Crystal & Space group & Case & experimental value & Theory & Remark & Result \\
\hline
K$_{2}$HfCl$_{2}$I$_{4}$ & C2/m & +2.4% uniaxial strain along [001], other dimensions held & - & DFT (PBEsol) & without LO-TO splitting & maximum zone-center phonon frequency (no LO-TO splitting) 291 cm⁻¹ \\
Ca4GeSe5 & I4 & - & - & DFT-LDA & doubtful & electron band mass 0.40 m_0 \\
Sr$_{2}$Sc$_{2}$O$_{5}$ & C2/m & on the lattice of Ba2Sc2O5 & - & HSE06 hybrid DFT & - & calculated band gap 4.75 eV \\
YVB$_{4}$ & P6/mmm & - & - & HSE06 hybrid DFT & doubtful: it includes the strain energy of another functional's geometry & ΔE$_{f}$ -0.73 eV per atom \\
Pd3PtS8 & P-3m1 & - & - & DFT-LDA & - & D(E) averaged from about 0.4 eV below to about 0.4 eV above E$_{F}$ 0.305 states/eV per atom \\
Fe$_{2}$Ge & P6$_{3}$/mmc & - & - & r2SCAN meta-GGA & - & D(E) averaged from about 0.2 eV below to about 0.2 eV above E$_{F}$ 0.683 states/eV per atom; spin polarization near the Fermi level -59.41 %; highest spin magnetic moment among all atomic sites 2.756 μB \\
HgPbSe$_{2}$ & P$\bar{4}$m2 & +2% biaxial strain in the (110) plane & - & HSE06 hybrid DFT & - & calculated smallest direct gap 1.281 eV; strain energy 1.880 meV/atom; ⟨σ$_{∥}$⟩ (tension positive) 0.435 GPa \\
Hf$_{2}$Zr$_{4}$B$_{3}$C & C2 & - & - & DFT (PBEsol) & - & lowest Γ-point phonon frequency excluding acoustic modes (imaginary reported as negative) 81.96 cm⁻¹ \\
V$_{5}$Ge & Cmmm & at 15 GPa & - & r2SCAN meta-GGA & - & lowest Γ-point phonon frequency excluding acoustic modes (imaginary reported as negative) 143.2 cm⁻¹ \\
La$_{2}$PtCu & Amm2 & -1.2% biaxial strain in the (100) plane & - & r2SCAN meta-GGA & without LO-TO splitting & maximum zone-center phonon frequency (no LO-TO splitting) 132 cm⁻¹ \\
Nb$_{3}$Mo$_{3}$AgAl & R3 & - & - & DFT (PBEsol) & doubtful & basal-plane resistivity due to electron-phonon scattering at room temperature 152.5 uOhm cm; phonon-limited electrical resistivity ρ$_{c}$ at room temperature 125.9 uOhm cm; λ$_{ep}$ 1.111; electron mean free path at room temperature 1.151 nm \\
Cs$_{2}$RbTlPd$_{2}$S$_{4}$ & Cm & - & - & DFT (PBEsol) & - & polycrystalline transverse sound velocity 1.221 km s⁻¹; θ$_{D}$ from the mean sound velocity 136.8 K \\
LiAgGeO$_{3}$ & P2$_{1}$2$_{1}$2$_{1}$ & - & - & r2SCAN meta-GGA & - & cell volume per atom 12.4 Å³/atom \\
Ti$_{3}$ZnCo$_{2}$ & P4/mmm & - & - & r2SCAN meta-GGA & - & second-order elastic constant C$_{33}$ 199.4 GPa; second-order elastic constant C$_{44}$ 63.95 GPa; Poisson's ratio from the Hill-averaged bulk and shear moduli 0.360; longitudinal sound velocity v$_{l}$ (polycrystalline) 5.916 km s⁻¹; polycrystalline transverse sound velocity 2.769 km s⁻¹; θ$_{D}$ from the mean sound velocity 388.7 K \\
CrSiTe$_{3}$ & R$\bar{3}$ & +0.8% uniaxial strain along [1-100] & unstrained CrSiTe3 (rhombohedral van der Waals layered, R-3): ordered moment = 2.8 μB (single crystal, for Cr, 2 K, isothermal magnetization) & r²SCAN+rVV10 & - & highest spin magnetic moment among all atomic sites 3.318 μB \\
zincblende MgSe & - & - & - & r2SCAN meta-GGA & - & directionally averaged lattice thermal conductivity κ$_{L}$ at room temperature 26.76 W/(m K); mean phonon thermal conductivity κ$_{ph}$ at room temperature, excluding phonon-isotope scattering 29.81 W/(m K) \\
ZnSe & R3m & on the lattice of ZnS & unstrained ZnSe (F-43m): static permittivity = 9 & DFT (PBEsol) & - & static dielectric constant κ 8.6 \\
Li$_{2}$RuZnC$_{6}$N$_{6}$ & Fm$\bar{3}$m & - & - & r2SCAN meta-GGA & - & cell volume per atom 18.4 Å³/atom \\
La$_{2}$CoRh$_{2}$Ni & C2/m & +1.6% uniaxial strain along [010], other dimensions held & - & MACE-MPA-0 (machine-learned potential) & - & strain energy 2.187 meV/atom; σ (uniaxial, tension positive) 2.404 GPa \\
NiAgIn$_{4}$ & P4/mmm & - & - & PET-OMat-S (machine-learned potential) & - & G$_{H}$ 25.52 GPa; VRH-averaged elastic modulus E 65.96 GPa; second-order elastic constant C$_{11}$ 90.25 GPa; second-order elastic constant C$_{12}$ 36.53 GPa; second-order elastic constant C$_{13}$ 37.78 GPa; second-order elastic constant C$_{33}$ 73.85 GPa \\
NaSrAs & F-43m & - & - & rMGGAC & doubtful & electron band mass 0.23 m_0 \\
SrPd2Ga & R-3m & - & - & HSE06 hybrid DFT & - & lowest Γ-point phonon frequency excluding acoustic modes (imaginary reported as negative) 74.58 cm⁻¹ \\
LuCuSi & P6$_{3}$/mmc & - & - & HSE06 hybrid DFT & - & ΔE$_{f}$ -0.69 eV per atom \\
BeAl$_{2}$Te$_{4}$ & I$\bar{4}$ & - & - & r²SCANh & - & calculated band gap 2.60 eV \\